CuCd$_{2}$InSe$_{4}$ in I$\bar{4}$ was studied in r2SCAN+rVV10, where its computed band gap equals 0.29 eV. Experimentally, CuCd2InSe4 (alloy, F-43m) has a band gap of 1.05 eV.
Within PBE, W$_{2}$OsB in Pnma is found to have a computed band gap of 0.00 eV.